Computed values

| compound | space group | case | observed | method | remark | volume [Å³/atom] |
|---|---|---|---|---|---|---|
| SrIr2In2 | I4/mmm | - | - | MS-B86bl | - | 22.5 |
| ZrNbC2 | R-3m | - | - | r2SCAN-L | - | 12.1 |
| NbZr5N6 | P4/mmm | - | - | HSE | - | 11.6 |
| ZrTi5C6 | P4/mmm | - | - | GGA-PBEsol | - | 10.4 |
| WNi2Au | P4/mmm | - | - | MACE-MPA-0 (machine-learned potential) | - | 14.1 |
| Ni3SnN | Pm-3m | +1.5% biaxial strain parallel to (111) | - | HISS | - | 11.4 |
| indium monophosphide | Cmc21 | - | InP (F-43m): volume = 25.03 Å³/atom (diffraction) | HSE | - | 25.7 |
| In6P4SbAs | Cm | -1.5% biaxial strain parallel to (010) | - | r²SCAN | - | 27.1 |
| TiNiCuAl | P63mc | - | - | rVV10 | - | 13.9 |
| RhCuAl2 | P63mc | - | - | TM | - | 14.1 |
| Zr2NiPb | P21/m | - | - | MACE-MPA-0 (machine-learned potential) | doubtful: it relaxed to a cell whose proportions differ from the given one's by over 8% | 20.7 |
| NaCu3SSe | P3m1 | - | - | GGA-PBEsol | - | 21.0 |
| Mn6InGaC2 | Fm-3m | -2% [001] uniaxial strain | - | r²SCAN | - | 12.9 |
| KNa4CuO2Se | P4/mmm | - | - | LDA | - | 19.5 |
| ZrIrCuIn | F-43m | - | - | rSCAN | - | 16.9 |
| FeAl | Imma | at 2 GPa | FeAl (Pm-3m) at ambient pressure: volume = 12.32 Å³/atom (diffraction) | r²SCAN | - | 12.5 |
| SiSSe | C2/m | -3% biaxial strain parallel to (001) | - | SevenNet-0+D3(BJ) (machine-learned potential) | - | 24.0 |
| MgZn7S6Se2 | P3m1 | - | - | PET-OMAD-S (machine-learned potential) | - | 20.4 |
| rocksalt yttrium monoarsenide | Fm-3m | - | volume = 24.21 Å³/atom (diffraction) | LDA | - | 23.1 |
| Pd3IrGeSi3 | R3 | - | - | PET-OMat-S (machine-learned potential) | - | 14.7 |
| TiRuGe | P63/mmc | - | - | r2SCAN+D3(BJ)+SOC | - | 14.3 |
| Fr2TlInI6 | Fm-3m | - | - | HSE | - | 49.3 |
| Pb2SnSSe2 | P-3m1 | -1% biaxial strain parallel to (10-10) | - | PET-MAD-S 1.6 (machine-learned potential) | - | 27.7 |
| Al8CuIr3 | P422 | - | - | LDA | - | 15.2 |
| MgZn4Se2Te3 | R3m | - | - | GGA-PBEsol | - | 26.5 |
| InGaAl2N4 | Amm2 | -1.5% biaxial strain in the (001) plane | - | MACE-MPA-0 (machine-learned potential) | - | 11.9 |
| Ag2CdTiS2Se2 | Fmm2 | - | - | GGA-PBEsol | - | 23.9 |
| MoPtO4 | I41md | - | - | r²SCAN | - | 11.2 |
| NiCu3Ag2 | P-3m1 | - | - | EAM (force field) | - | 13.9 |
| elemental silicon | Ia-3 | - | volume = 18.26 Å³/atom (diffraction) | modified Tersoff (force field) | - | 18.1 |
| Cs2SnBr4I2 | I4/mmm | - | - | GGA-PBEsol | - | 37.9 |
| CsKBr2 | R-3m | - | - | GGA-PBEsol | - | 40.5 |